Volume, by material and method

### LiPd2Sn (Fm-3m)
| source | value | notes |
|---|---|---|
| MACE-MPA-0 (machine-learned potential) | 15.99 Å³/atom | calculated |
| PET-OMat-S (machine-learned potential) | 16 Å³/atom | calculated |
| LDA | 14.89 Å³/atom | calculated |
| HSE | 15.54 Å³/atom | calculated |
| GGA-PBEsol | 15.28 Å³/atom | calculated |
| GGA-PBE | 16.01 Å³/atom | calculated |
| r²SCAN | 15.59 Å³/atom | calculated |
| HISS+SOC | 15.45 Å³/atom | calculated |
| lab | 15.36 Å³/atom | diffraction |

### HoMo3B7 (Pnma)
| source | value | notes |
|---|---|---|
| r²SCAN | 9.91 Å³/atom | calculated |
| lab | 9.96 Å³/atom | diffraction |

### C6H10N2Na2O10S2Zn (P21/c)
| source | value | notes |
|---|---|---|
| r2SCAN+rVV10 | 10.12 Å³/atom | calculated |
| lab | 10.51 Å³/atom | 296 K, diffraction |

### K3LaTe2O9 (P63/mmc)
| source | value | notes |
|---|---|---|
| r²SCAN | 16.09 Å³/atom | calculated |
| lab | 15.92 Å³/atom | 153 K, diffraction |

### Fe4O5 (Cmcm)
| source | value | notes |
|---|---|---|
| r2SCAN+rVV10 | 9.66 Å³/atom | calculated |
| optB88-vdW | 9.79 Å³/atom | calculated |
| vdW-DF3-opt2 | 9.62 Å³/atom | calculated |
| PBE0 | 9.88 Å³/atom | calculated |
| HSE | 9.89 Å³/atom | calculated |
| GGA-PBEsol | 9.285 Å³/atom | calculated |
| LDA | 8.7 Å³/atom | calculated |
| GGA-PBE | 9.91 Å³/atom | calculated |
| lab | 9.94 Å³/atom | diffraction |

### Li13P4N10Cl3 (Fm-3m)
| source | value | notes |
|---|---|---|
| r²SCAN | 11.07 Å³/atom | calculated |
| lab | 11.27 Å³/atom | 298 K, diffraction |

### C4H2N3S2 (P-1)
| source | value | notes |
|---|---|---|
| r2SCAN+rVV10 | 11.98 Å³/atom | calculated |
| lab | 12.84 Å³/atom | 293 K, diffraction |

### K3Na2SnAs3 (Cmce)
| source | value | notes |
|---|---|---|
| r2SCAN+rVV10 | 29.08 Å³/atom | calculated |
| lab | 29.71 Å³/atom | diffraction |

### 14H-SiC
| source | value | notes |
|---|---|---|
| GGA-PBE | 10.5 Å³/atom | calculated |
| r²SCAN | 10.33 Å³/atom | calculated |
| GGA-PBEsol | 10.34 Å³/atom | calculated |
| HSE | 10.28 Å³/atom | calculated |
| CHGNet 0.3.0 (machine-learned potential) | 10.49 Å³/atom | calculated |
| LDA | 10.07 Å³/atom | calculated |
| MACE-MPA-0 (machine-learned potential) | 10.56 Å³/atom | calculated |
| non-SCC DFTB (tight binding) | 10.54 Å³/atom | calculated |
| lab | 10.35 Å³/atom | diffraction |

### C6H13FO5 (P21)
| source | value | notes |
|---|---|---|
| r2SCAN+rVV10 | 7.48 Å³/atom | calculated |
| lab | 7.88 Å³/atom | 150 K, diffraction |

### (NH4)2Fe(C2O4)Cl3·2H2O (P21/m)
| source | value | notes |
|---|---|---|
| r2SCAN+U+rVV10 | 11.25 Å³/atom | calculated |
| lab | 10.74 Å³/atom | 293 K, diffraction |

### PrBi2O4I (P4/mmm)
| source | value | notes |
|---|---|---|
| r2SCAN+rVV10 | 19.13 Å³/atom | calculated |
| r²SCAN | 19.46 Å³/atom | calculated |
| GGA-PBEsol | 18.51 Å³/atom | calculated |
| PET-OMat-S (machine-learned potential) | 19.88 Å³/atom | calculated |
| GGA-PBE | 19.95 Å³/atom | calculated |
| MACE-MPA-0 (machine-learned potential) | 19.66 Å³/atom | calculated |
| SevenNet-l3i5 (machine-learned potential) | 19.89 Å³/atom | calculated |
| lab | 18.94 Å³/atom | diffraction |